DFT results

formula & space group & theory & bulk modulus [GPa] & measured \\
\hline
α-sodium manganese(III) oxide & - & r2SCAN+U+rVV10 & 111 & - \\
Al(SeH)Se & Pm, monoclinic & r²SCAN & 12 & - \\
TlBiS$_{2}$ (thallium bismuth disulfide) & R-3m, rhombohedral & r²SCAN & 46 & bulk modulus 37.6 GPa \\
YAgTe2 & P-421m & r²SCAN & 45 & - \\
SrCa(CO3)2 & Pmc21 & r²SCAN & 77 & - \\
Mn$_{3}$Ni$_{9}$Ga$_{4}$ & P4/mmm, tetragonal & r²SCAN & 175 & - \\
TaSi & Immm, orthorhombic & r²SCAN & 191 & - \\
Ca$_{2}$GeO$_{4}$ (dicalcium germanate) & Pnma, orthorhombic & r²SCAN & 93 & - \\